First-principles data

[rVV10] monoclinic Sn3ZrSe8 (space group P2/m, no. 10): V/N = 26.8 Å³ per atom
[MACE-MPA-0 (machine-learned potential)] Ca2NiPdIn4 (space group Amm2): B0 = 52 GPa
[SevenNet-0 (machine-learned potential)] monoclinic LaHO2 (space group P2_1/m, no. 11): E_form = -2.65 eV/atom
[PET-OMat-S (machine-learned potential)] rhombohedral LaRbSSe (space group R3m, no. 160): frequency of the lowest Γ-point optical mode (negative values denote imaginary frequencies) = 63.83 cm^-1, direction-averaged lattice contribution to the thermal conductivity at 300 K = 2.236 W/(m·K), 300 K lattice thermal conductivity (LTC) transverse to the c axis = 2.722 W/(m·K), c-axis lattice thermal conductivity at 300 K = 1.265 W/(m·K), lattice thermal conductivity (κxx + κyy + κzz)/3 at 300 K with one isotope per element = 2.256 W/(m·K)
[MS-B86bl] NbS (space group P-6m2), +2% biaxial strain in the (10-10) plane, other dimensions held: N(E) within ~0.2 eV of EF = 0.657 states/eV per atom, Fermi velocity averaged over the Fermi surface = 5.617 10⁵ m/s, total energy per atom referenced to zero strain = 15.95 meV per atom, average in-plane stress (tensile positive) = 8.264 GPa
[r²SCAN+D3(BJ)] rhombohedral Te2P2S (space group R-3m, no. 166): calculated lowest direct bandgap = 0.832 eV
[MS-PBEl] orthorhombic NbVC2 (space group Pmm2, no. 25): N(E) within ~0.2 eV of EF = 0.959 states/eV per atom, Fermi velocity averaged over the Fermi surface = 2.597 10⁵ m/s
[TASK] monoclinic OsHBr6 (space group C2/m, no. 12), pressurized to 2 GPa: magnetization M = 0.00 μB per atom
[DFT-r2SCAN] rhombohedral AlIn5Sb6 (space group R3, no. 146): E_form = -0.24 eV/atom
[PET-OMat-S (machine-learned potential)] tetragonal Al5PtRu4 (space group P4/mmm, no. 123): B0 = 193 GPa
[r²SCAN+D3(BJ)-ATM] tetragonal Cu2LuLaO2Se2 (space group P4mm, no. 99), with the lattice vectors of LaLuCu2O2Te2 (remark: without LO-TO splitting): top zone-centre optical mode = 453 cm^-1
[DFT-r2SCAN] monoclinic Ba2Sb2O5 (space group P2_1/c, no. 14) (remark: without LO-TO splitting): top zone-centre optical mode = 657 cm^-1
[DFT-PBEsol] CuInPbTe3Se (space group P1): frequency of the lowest Γ-point optical mode (negative values denote imaginary frequencies) = 37.06 cm^-1
[optB88-vdW] AgRhS2 (space group R-3m): V/N = 19.7 Å³ per atom
[DFT-r2SCAN] hexagonal Al5AgY3 (space group P-62m, no. 189): mass density = 4.476 g/cc, average nearest-neighbor distance ⟨dNN⟩ = 2.811 Å, a-axis length = 7.031 Å, c = 4.415 Å, average of the 9 shortest interatomic distances from the Ag site = 2.839 Å
[SevenNet-0 (machine-learned potential)] hexagonal CuYP (space group P-6m2, no. 187) (remark: without LO-TO splitting): top zone-centre optical mode = 261 cm^-1
[DFT-PBEsol] Ga7NAs6 (space group R3): ΘD (elastic) = 351.6 K
[TASK] trigonal SnGe2O6 (space group P-31m, no. 162) (remark: doubtful): hole eff. mass (directional harmonic avg.) = 4.105 m_0
[B3LYP+SOC] tetragonal Al2ZnSiP4 (space group I-42m, no. 121), with the lattice vectors of ZnGa2SiP4: calculated band gap = 2.87 eV
[DFT-PBEsol] BaZnGe3 (space group I4mm): frequency of the lowest Γ-point optical mode (negative values denote imaginary frequencies) = 84.77 cm^-1, phonon-limited basal-plane resistivity at 300 K = 11.70 uOhm cm, phonon contribution to the c-axis resistivity at 300 K = 113.8 uOhm cm, λep = 0.512, electron MFP at 300 K = 8.455 nm
[PET-OMAD-S (machine-learned potential)] BeGeP2 (space group I-42d): V/N = 17.3 Å³ per atom
[DFT-r2SCAN] Sr2Au2SSeF2 (space group P4mm): hole eff. mass (directional harmonic avg.) = 0.657 m_0
[DFT-r2SCAN] cubic CrSe2 (space group Pa-3, no. 205): calculated band gap = 0.00 eV [lab value: CrSe2 (1H (trigonal prismatic) monolayer, P63/mmc): band gap 0.75 eV (monolayer, film, nanostructure, scanning tunneling spectroscopy)]
[PET-MAD-S 1.6 (machine-learned potential)] rhombohedral KRbSe6At2 (space group R3, no. 146): E_form = -0.42 eV/atom